PBE+U run on B4Gd2IrRh4 (space group Fmmm) finished: V/N = 13.9 A^3/atom
PET-OMat-S (machine-learned potential) run on BIn2N5Sc2 (space group R3m) finished: V/N = 10.9 A^3/atom
PET-OMAD-S (machine-learned potential) run on Ag3Cu3SbSn (space group Pmm2), (001) plane strained biaxially by +2% finished: V/N = 16.6 A^3/atom
GFN1-xTB (tight binding) run on In6N5P (space group P3m1) finished: V/N = 18.8 A^3/atom
PBE run on S2SeZn3 (space group C222), ε_[010] = +1.2%, uniaxial finished: V/N = 19.3 A^3/atom
r2SCAN+rVV10 run on L12 GaNi3 finished: V/N = 11.0 A^3/atom
PET-MAD-S 1.6+D3(BJ) (machine-learned potential) run on HILi2O (space group Pnma) (remark: doubtful: it relaxed to a cell whose proportions differ from the given one's by over 8%) finished: V/N = 18.3 A^3/atom [measured: volume 19.12 Å³/atom (diffraction)]
PBE run on AlBN2 (space group P-4m2), (100) plane strained biaxially by -1% finished: V/N = 8.1 A^3/atom
GFN1-xTB (tight binding) run on B6N5As (space group R32) finished: V/N = 10.2 A^3/atom
PBEsol run on Al4N3Sb (space group Cm) finished: V/N = 14.8 A^3/atom
PBE run on Al2GeO7Si (space group Cm) finished: V/N = 10.7 A^3/atom
PET-MAD-S 1.6 (machine-learned potential) run on CsCl-type MgTl, (001) plane strained biaxially by -0.75% finished: V/N = 23.9 A^3/atom [measured: unstrained MgTl (Pm-3m): volume 23.88 Å³/atom (diffraction)]
PBEsol run on Br3CaTl (space group Pm-3m) finished: V/N = 34.3 A^3/atom
PBE run on FeNi4S8 (space group R-3m) (remark: doubtful) finished: V/N = 16.9 A^3/atom
LDA run on InGaNSb (space group P3m1), -2% biaxial strain in the (0001) plane finished: V/N = 20.5 A^3/atom
LDA run on MgO3Sn2 (space group P4mm) finished: V/N = 16.9 A^3/atom
PBE+D3(BJ) run on AlB3P4 (space group Imm2) finished: V/N = 16.8 A^3/atom
PBE run on FeMg8Sc2 (space group P4/mmm) finished: V/N = 22.3 A^3/atom
PBE+D3(BJ) run on Mo2Se5Ta2Te3 (space group P3m1) finished: V/N = 22.0 A^3/atom
PBE run on MoO12W3 (space group Pmm2), (001) plane strained biaxially by +1.5% finished: V/N = 14.6 A^3/atom
MACE-MPA-0 (machine-learned potential) run on CaPbZr2O6 (space group I-42m) finished: V/N = 14.1 A^3/atom
PET-MAD-S 1.6 (machine-learned potential) run on InGa5Al2P8 (space group Cm) finished: V/N = 21.0 A^3/atom
PBEsol run on MnO (space group R-3m), (0001) plane strained biaxially by -1% finished: V/N = 10.3 A^3/atom [measured: unstrained MnO (Fm-3m): volume 11.02 Å³/atom (diffraction)]
PBEsol run on CoGe4NiPt2 (space group Pm), ε_[100] = -1.6%, uniaxial finished: V/N = 14.5 A^3/atom